At the r2SCAN level, PtSbTe (P213) shows a bulk modulus B of 101 GPa.

According to r2SCAN+rVV10, brucite (Mg(OH)$_{2}$) has a bulk modulus B of 61 GPa. As measured, it has a bulk modulus of 42 GPa (quasi-hydrostatic compression).

At the r2SCAN+rVV10 level, Zn8B12O25 (P-43m) shows a bulk modulus B of 170 GPa.

At the r2SCAN level, La$_{3}$Lu$_{2}$Al$_{3}$O$_{12}$ (Ia$\bar{3}$d) shows a bulk modulus B of 151 GPa.

According to r2SCAN, Cu has a bulk modulus B of 163 GPa. Experimentally, it has a bulk modulus of 140 GPa (293 K, soft).

At the r2SCAN level, Ti$_{4}$Ru$_{3}$ (R$\bar{3}$) shows a bulk modulus B of 206 GPa.

According to r2SCAN, CsKPbTiO$_{4}$ (R3) has a bulk modulus B of 32 GPa.

At the r2SCAN+U level, La$_{15}$Cu$_{16}$PdO$_{48}$ (Cm) shows a bulk modulus B of 154 GPa.